Sn3SbO4F3 (No. 146)
functional: r2SCAN+rVV10
hole conductivity effective mass (directional harmonic mean): 2.526 m_e

InB2P2Sb (No. 156)
functional: BEEF-vdW
B_0: 83 GPa

YTiIr2Al (No. 119)
functional: PBEsol
B_0: 155 GPa

In2GaN3 (No. 164), uniaxial strain ∥ [0001]: -1.5%
functional: r²SCAN
mean transverse strain ε_trans: 0.312 %

Li2Al2SeS3 (No. 5)
functional: HISS
CBM effective mass: 0.40 m_e

ZrTiSi (No. 139)
functional: HSE06
electronic DOS in a window of about ±0.2 eV centered on the Fermi energy: 0.736 states/eV per atom
G_Hill: 54.60 GPa
VRH Young's modulus: 145.3 GPa
C11: 176.3 GPa
C12: 153.1 GPa
C13: 82.54 GPa

rocksalt lanthanum monoxide (No. 225), ε_biax = -1.5% in the (001) plane
functional: PBEsol
product of resistivity and electron mean free path in the ab plane: 8.304 10⁻¹⁶ Ω m²
ρ_0λ along c: 8.603 10⁻¹⁶ Ω m²
E(ε) − E(0): 7.650 meV atom⁻¹
mean in-plane stress σ_∥ (positive = tensile): -5.168 GPa

alpha-tin (No. 227)
functional: GFN1-xTB (tight binding)
remark: without LO-TO splitting
highest-frequency Γ mode without LO–TO splitting: 214 cm^-1
experiment: Sn (diamond cubic (alpha-Sn), Fd-3m): highest zone-centre phonon 198 cm⁻¹ (film, 300 K, Raman spectroscopy)

HfSeH2 (R3m)
functional: optB88-vdW
mean atomic volume: 12 Å³/atom

Mn5S4Se (Cm), on the lattice of Cd5S4Se
functional: SevenNet-0 (machine-learned potential)
lowest optical phonon frequency at Γ (imaginary shown as negative): 70.15 cm^-1

LuMoO4Cl (P-1)
functional: PET-MAD-S 1.6 (machine-learned potential)
lowest optical phonon frequency at Γ (imaginary shown as negative): 52.93 cm^-1

K2AcScSe4 (No. 10)
functional: r²SCAN
static k value: 17

MgHgS2 (No. 8)
functional: r²SCAN
CBM effective mass: 0.19 m_e

SiTiN2O (No. 107)
functional: PBEsol
remark: doubtful
CBM effective mass: 0.94 m_e

MgZn3S2Se2 (No. 42), using the MgCd3S2Se2 cell parameters
functional: PBEsol
remark: without LO-TO splitting
highest-frequency Γ mode without LO–TO splitting: 245 cm^-1

Rb3KI4 (No. 65), ε_biax = -3% in the (001) plane
functional: MACE-MPA-0 (machine-learned potential)
E(ε) − E(0): 4.995 meV atom⁻¹
mean in-plane stress σ_∥ (positive = tensile): -0.564 GPa